Computed values

Experimentally, SiAs2 (Pbam) has a formation enthalpy of -11.1 kJ/mol (298 K, direct synthesis drop calorimetry). rVV10 gives pyrite-type SiAs2 in Pa-3 an E_f of 0.12 eV atom⁻¹.

As measured, LiTaO3 (R3c) has a volume of 10.57 Å³/atom (293 K, diffraction). r2SCANh predicts that LiNbO3-type lithium metatantalate has a V/N of 10.4 Å^3/atom.